DFT results

At the LDA (VWN) level, MgCrPBr (Pmm2, no. 25) (strained +4.5% in shear between [010] and [001]) shows an electronic density of states near the Fermi level (within about 0.2 eV) of 0.408 states/eV per atom, a mean carrier speed at the Fermi energy of 2.747 10⁵ m/s, a spin polarization P close to the Fermi level of 99.95 % and a maximum spin magnetic moment on a single atom of 3.324 Bohr magnetons.

At the PET-OMat-S (machine-learned potential) level, NaZn2 (Fd-3m) (at 2.5 GPa) (remark: without LO-TO splitting) shows a maximum zone-center phonon frequency (no LO-TO splitting) of 219 cm-1.

According to r²SCAN, PbMg2SeTe2 (Cm, no. 8) (lattice fixed to that of PbCd2SeTe2) has a mean NN distance of 2.758 Å and a mean bond length between the Mg site and its 4 nearest neighbours of 2.782 Å.

According to PET-OMat-S (machine-learned potential), Co2Pd2Mn (R3m) has a formation energy per atom of 0.05 eV/atom.

According to GGA-PBEsol, Si8C5Ge3 (Cm, no. 8) has a formation energy per atom of 0.20 eV/atom.

At the HSE06@PBE level, ZnZrI6 (R3, no. 146) (strained +4.5% in shear between [11-20] and [1-100]) shows a calculated min. direct gap of 2.524 eV.

According to LDA, trigonal selenium has an electron effective mass of 0.18 mₑ.

At the PET-MAD-S 1.6 (machine-learned potential) level, TiVN2 (Pmm2, no. 25) ((010) in-plane biaxial strain of +2%) shows an atomic volume of 9.4 Å³ per atom.

At the rev-vdW-DF2 level, GeSc4Te7 (P-3m1, no. 164) shows a volumetric mass density of 5.434 g/cc, a mean NN distance of 2.888 Å, a unit cell dimension a of 4.129 Å, a length of lattice vector c of 23.71 Å and a mean bond length between the Sc site and its 6 nearest neighbours of 2.942 Å.

At the GGA-PBEsol level, CdHgTe2 (P-4m2, no. 115) ((100) in-plane biaxial strain of -1%) (remark: without LO-TO splitting) shows a maximum zone-center phonon frequency (no LO-TO splitting) of 151 cm-1.

According to SCAN, wurtzite gallium(III) phosphide (P6_3mc, no. 186) has an atomic volume of 20.2 Å³ per atom. Experiment gives GaP (F-43m) a volume of 20.24 Å³/atom (diffraction).

According to r2SCANh, InGaP2 (P3m1, no. 156) has a calculated min. direct gap of 1.849 eV. Experimentally, InGaP2 (alloy, F-43m) has a band gap of 1.9 eV (295 K).

According to PBE+D3, Ge2CO2 (I-4m2, no. 119) ((001) in-plane biaxial strain of -1%) has an atomic volume of 12.3 Å³ per atom.

At the r²SCAN level, ZrRuN2 (R-3m) (+1.2% shear strain between [0001] and [1-100]) shows a strain energy of 0.994 meV per atom and a shear stress of 2.489 GPa.

At the LAK level, monteponite (cadmium(II) oxide) shows a calculated band-gap energy of 0.36 eV. Experimentally, it has a band gap of 0.8 eV (rock-salt, 298 K, indirect).

At the PBE+D3(BJ) level, a two-dimensional (2D) nanosheet of Sr2CuO2I2 (under an in-plane biaxial strain of -1%) (remark: doubtful) shows an electronic density of states near the Fermi level (within about 0.2 eV) of 0.127 states/eV per atom.